At the r²SCAN-L level, Pd (Fm-3m) shows a DOS near E_F (about ±0.4 eV) of 1.819 states/eV per atom.
At the DFT-PBEsol level, V_Yb⁰ in Mn2YbGe2 (I4/mmm) (25-atom host supercell, chemical potentials taken from the elemental phases) shows an E_form of 3.80 eV.
According to DFT-PBEsol, Sr_La (site 1 of 2) in IrLa2Ca (R3m) (1 out of 14) has a DOS near E_F (about ±0.4 eV) of 1.000 states/eV per atom.
At the DFT-PBEsol level, Li substituting for Si in Ir3Si (I4/mcm) (1 in 8) shows a substitution energy E_sub of 2.35 eV.
According to DFT (r2SCAN), the (10-10) Sn2SrSe3 surface (P-3m1) (film 3.7 angstroms in thickness) (remark: doubtful: it includes the strain energy of another functional's geometry) has a surface energy σ of 0.39 J m⁻².
At the DFT (r2SCAN) level, Sc5SbBi4 (Immm) shows a lattice parameter along the a axis of 4.229 angstrom, a b-axis length of 5.985 angstrom and a unit cell dimension c of 21.18 angstrom.
According to DFT (r2SCAN), Heusler Co2MnGe has a DOS near E_F (about ±0.4 eV) of 0.344 states/eV per atom, a spin polarization near the Fermi level of 66.41 % and a largest local magnetic moment (spin contribution) of 3.234 μ_B. As measured, it has an ordered moment of 3.25 μB (for Mn, XMCD).
According to r²SCAN+D3(BJ), ZrHf3S6Se2 (Pm) has a lattice parameter along the a axis of 6.350 angstrom, a b-axis length of 3.670 angstrom and a unit cell dimension c of 11.94 angstrom.
At the HISS level, the (100) GaCuPt4 surface (C2/m) (film 11.0 angstroms in thickness) shows a calculated E_gap of 0.00 eV.
According to vdW-DF-C09, the (110) AlIrNbLi surface (F-43m) (film 4.3 angstroms in thickness) has a workfunction of 3.54 eV.
At the DFT (r2SCAN) level, Ba substituting for La in La3Pd4 (R-3) (1 in 12) shows a substitution energy E_sub of 0.89 eV.
At the hybrid DFT (HSE06) level, Sc17ZrAs6P9S3 (P1) shows a DOS near E_F (about ±0.4 eV) of 0.189 states/eV per atom.
At the DFT (r2SCAN) level, Hf_Zr (site 1 of 2) in Ru2MoZr3Si3 (Cm) (1 out of 9) shows a DOS near E_F (about ±0.4 eV) of 0.339 states/eV per atom.
According to DFT (r2SCAN), a (101) film of Sc5Cu4Al (about 13 Å thick ({510} on the underlying cubic axes), with Ag for the outermost Cu) has a calculated E_gap of 0.00 eV.
At the r²SCAN+D3(BJ) level, Sn_Sb (site 2 of 2) in SbS2 (C2/m) (1 out of 12) shows a substitution energy E_sub of 0.24 eV.
According to PET-OMat-S (machine-learned potential), WMo3Si4Ge4 (Immm) has a S-wave velocity of the polycrystalline material of 4.089 km s⁻¹ and a Debye temperature from elastic constants of 551.0 K.